DFT results

Within DFT (r2SCAN), HfMoN2 [P4/mmm] is found to have an atomic volume of 10.8 Å³/atom.

Experimentally, unstrained ZnCO3 (R-3c) has a volume of 9.39 Å³/atom (diffraction). smithsonite (ZnCO3) [R-3c] (-1% biaxial strain in the (10-10) plane) was studied in DFT (PBE), where its atomic volume equals 9.7 Å³/atom.